First-principles data

v2-sregTM predicts that Sb1 Sc2 Se1 in Pmmn, no. 59 has a calculated E_gap of 0.00 eV.
HSE12s gives the (010) surface of Ti2Nb2In in C2/m (11.1 Å film) a calculated E_gap of 0.00 eV.
HSE06 hybrid DFT predicts that a (100)-oriented surface of Co-Ag-Cu compound CoAg3Cu2 in C2/m, no. 12 (t_film = 16.4 Å) has a calculated E_gap of 0.00 eV.
HISS predicts that a (010)-oriented As1 Mg1 P1 Si1 surface in Cc, no. 9 (t_film = 12.4 Å) has a calculated E_gap of 1.92 eV.
HSE06 hybrid DFT predicts that the hafnium tantalum nitride HfTa2N in P4/nmm, no. 129 has a calculated E_gap of 0.00 eV.
r²SCAN+SOC gives the Ag-Au-Cu-Sn compound AgAuCuSn in P21/m, no. 11 a calculated E_gap of 0.00 eV.
OFR2 predicts that Zr4RhGa in I422 has a calculated E_gap of 0.00 eV.
r2SCAN meta-GGA predicts that a (100) slab of copper bismuth oxide CuBiO3 (approximately 10 Å thick, indexed in the ordered unit cell, with Sb on the outermost Bi sites) has a calculated E_gap of 0.00 eV.
HISS gives the (001) surface of TaPt8 in I4/mmm (3.9 Å film) a calculated E_gap of 0.00 eV.
HISS predicts that a (001)-oriented surface of Ba-Sn-Bi compound Ba2SnBi2 in Immm, no. 71 (t_film = 5.1 Å) has a calculated E_gap of 0.00 eV.
HSE06 hybrid DFT gives the Zr-Co-Hg compound ZrCoHg in P-62m, no. 189 a calculated E_gap of 0.00 eV.
r²SCAN+D3(BJ) predicts that the tungsten sulfide WS2 in Pmn21, no. 31 has a calculated E_gap of 0.00 eV. In the lab, WS2 (2H, P63/mmc) shows a band gap of 1.3 eV (bulk).
HSE06 hybrid DFT predicts that the copper zinc arsenide CuZnAs in F-43m, no. 216 has a calculated E_gap of 0.00 eV.
HSE06 hybrid DFT predicts that a (10-10)-oriented surface of Th-Ni-Al compound ThNiAl in P-62m, no. 189 (t_film = 12.0 Å) has a calculated E_gap of 0.00 eV.
HSE06 hybrid DFT predicts that the Ta-Nb-Mo compound Ta2NbMo8 in C2/m, no. 12 has a calculated E_gap of 0.00 eV.
HSE06 hybrid DFT predicts that a (100)-oriented Ac1 As1 O1 Zn1 surface in P4/nmm, no. 129 (t_film = 8.3 Å) has a calculated E_gap of 1.73 eV.
HLE16 predicts that a (010)-oriented surface of bismuth indium oxide BiInO3 in Pna21, no. 33 (t_film = 11.3 Å) has a calculated E_gap of 3.36 eV.
HSE06 hybrid DFT predicts that a (001)-oriented As1 Na1 S2 surface in C2/c, no. 15 (t_film = 13.7 Å) has a calculated E_gap of 1.95 eV. In experiments on bulk As1 Na1 S2 (P21/c), the band gap is 2.23 eV.
HSE06 hybrid DFT predicts that a (010)-oriented surface of Zr-Pt-Ga compound Zr2Pt2Ga in C2/c, no. 15 (t_film = 5.6 Å) has a calculated E_gap of 0.00 eV.
DFT-LDA predicts that a free-standing 2D crystal of Br2 Pb2 S1 in Cmcm, no. 63 (2-layer slab) has a calculated E_gap of 1.82 eV.
HSE06 hybrid DFT predicts that Pt4Pd5Zn4 in I4/m has a calculated E_gap of 0.00 eV.
HSE06+D3(BJ) predicts that a free-standing 2D crystal of P1 S2 Ti2 in R-3m, no. 166 (3-layer slab) has a calculated E_gap of 0.00 eV.
DFT-LDA predicts that a free-standing 2D crystal of tantalum nickel sulfide TaNi2S3 in P21/m, no. 11 (1L) has a calculated E_gap of 0.00 eV.
HSE12s predicts that a (001) film of Fe2Pd8Au (about 12 Å thick (on the ordered crystal's own axes)) has a calculated E_gap of 0.00 eV.